PBEsol+U gives rock-salt cobaltous oxide (space group Fm-3m) (remark: on the crystal relaxed again in that, with a U of 3.32 eV on Co) a low-frequency dielectric constant of 15.5. In experiments on it, the static permittivity is 12.9 (single crystal, 298 K, dielectric measurement). r²SCANh gives CsCdAuS2 (space group Cmme) a lattice constant a of 6.671 Å, a cell parameter along the b axis of 14.122 Å and a c lattice constant of 6.105 Å. Experimentally, CsCdAuS2 (Cmme) has a = 6.583, b = 14.055, c = 6.037 Å (diffraction, on the paper's own axes). vdW-DF2 gives AuEr (space group Pm-3m) an E_f of -0.94 eV per atom. optB86b-vdW gives indium monoantimonide-I a bulk modulus of 40 GPa. Experimentally, it has a bulk modulus of 48.31 GPa. SCAN predicts that zinc-blende aluminum monophosphide (space group F-43m) has an elastic stiffness coefficient c33 of 139 GPa, an elastic stiffness coefficient c44 of 67.7 GPa and an elastic stiffness coefficient c66 of 67.7 GPa. BLYP gives K2Si4O9 (space group P63/m) a calculated smallest direct band-gap energy E_g,dir of 4.91 eV. PET-OMat (a learned potential that was trained on PBE), at its own relaxed structure and not DFT's predicts that erbium monosilicide (space group Cmcm) has an E_f of -0.82 eV per atom. PBE gives lanthanum tetraboride (space group P4/mbm) an E_f of -0.57 eV per atom. vdW-DF3-opt2 gives neodymium gallium oxide (space group Pnma) (remark: 4f levels left out) a calculated smallest direct band-gap energy E_g,dir of 3.78 eV. Experiment gives it a smallest direct gap of 6.29 eV (generalized ellipsometry). LC-ωPBE predicts that 1T-iron diiodide (cell and atomic positions from r²SCAN+U+rVV10) has a calculated smallest direct band-gap energy E_g,dir of 7.76 eV. HSE06+D3 gives Pb4B2O10S (space group P21/c) a calculated smallest direct band-gap energy E_g,dir of 4.40 eV. Experimentally, Pb4B2O10S (P21/c) has a band gap of 4.03 eV (monoclinic). HSE06 gives CuFeSe2 (space group P-42m) a cell volume per atom of 22.9 Å³ per atom. Experimentally, CuFeSe2 (P-42c) has a volume of 21.12 Å³/atom (diffraction). r²SCANh predicts that AgAsSe2 (space group R-3m) has an E_f of -0.08 eV per atom. In the lab, AgAsSe2 (phase not stated) shows a formation enthalpy of -54.4 kJ/mol (298 K, EMF). r²SCAN+D4 predicts that α-quartz-type GaAsO4 (space group P3121) has an elastic stiffness coefficient c33 of 106 GPa, an elastic stiffness coefficient c44 of 27.9 GPa and an elastic stiffness coefficient c66 of 16.2 GPa. Measurements on it find a C33 of 103.5 GPa (single crystal, Brillouin spectroscopy), a C44 of 30.7 GPa (single crystal, Brillouin spectroscopy) and a C66 of 19.1 GPa (by Brillouin spectroscopy, on a single crystal). revTPSS gives cubic rubidium tetrahydridoborate (space group F-43m) a rigidity modulus μ of the isotropic aggregate of 7.75 GPa, an effective isotropic Young modulus Y of 19.0 GPa, a Poisson's ratio of a randomly oriented polycrystal of 0.225, an elastic stiffness coefficient c11 of 27.6 GPa, an elastic stiffness coefficient c12 of 3.5 GPa and an elastic stiffness coefficient c13 of 3.5 GPa. B3LYP predicts that CdTl4I6 (space group P4/mnc) (remark: it relaxed far from the starting structure) has a calculated smallest direct band-gap energy E_g,dir of 3.54 eV. Experiment gives it a band gap of 2.8 eV. LAK gives scheelite-type barium molybdate(VI) (space group I41/a) a cell volume per atom of 17.0 Å³ per atom. In experiments on it, the volume is 16.67 Å³/atom (298 K, diffraction). r²SCAN with independent particles and r²SCAN's gap, where absorption reaches 1 per μm predicts that rutile titanium(IV) oxide (at the r2SCAN geometry) has a calculated optical band gap energy of 2.75 eV. In the lab, it shows a band gap of 3.0 eV (rutile, bulk). revPBE predicts that ZnCr2Se4 (space group Fd-3m) has a calculated smallest direct band-gap energy E_g,dir of 0.37 eV. Experimentally, it has an optical gap of 1.28 eV (spinel, absorption edge). HSE06 with spin-orbit coupling gives NaInO2 (space group R-3m) (on the r2SCAN structure) a calculated smallest direct band-gap energy E_g,dir of 3.67 eV. As measured, NaInO2 (R-3m) has a band gap of 3.85 eV (powder, diffuse reflectance). r²SCANh predicts that osmium diantimonide (space group Pnnm) has a calculated smallest direct band-gap energy E_g,dir of 1.48 eV. r²SCAN with independent particles and r²SCAN's gap, at long wavelengths predicts that tetragonal potassium azide (at the r2SCAN geometry) has an index of refraction of 1.79 and an optical birefringence of 0.466. In experiments on it, the size of the birefringence is 0.14 (at 589 nm, approximate value). HSE06 predicts that Ga2EuSe4 (space group Fddd) has a total magnetic moment per atom of 0.00 μ_B/atom. CAM-B3LYP predicts that chalcopyrite silver gallium disulfide (at the r2SCAN geometry) has a calculated smallest direct band-gap energy E_g,dir of 4.94 eV. When it is measured, the band gap is 2.7 eV. r2SCAN gives wurtzite ZnS (space group P63mc) a cell volume per atom of 19.6 Å³ per atom. In experiments on ZnS (P63mc), the volume is 19.81 Å³/atom (diffraction). HSEsol gives rhombohedral lanthanum aluminium oxide (space group R-3c) a calculated bandgap energy of 5.38 eV. Experiment gives it a band gap of 5.6 eV (single crystal, optical measurement). r²SCANh predicts that scandium trichloride (space group R-3) has a calculated smallest direct band-gap energy E_g,dir of 5.21 eV. BEEF-vdW gives C14 Os2La a spin moment per Os atom of 0.00 μB. HSE06+D3 predicts that sulvanite copper niobium selenide (space group P-43m) has a lattice constant a of 5.559 Å. Experimentally, it has a = 5.655 Å (powder XRD). BEEF-vdW predicts that Ni12LaB6 (space group Cmc21) has a total magnetic moment per atom of 0.00 μ_B/atom. PBE gives Sn3MgCs2Se8 (space group P212121) an E_f of -0.76 eV per atom. r²SCAN+D4 gives AlB2-type titanium diboride (space group P6/mmm) a bulk modulus of 266 GPa. As measured, it has a bulk modulus of 260 GPa (powder, high-pressure X-ray diffraction).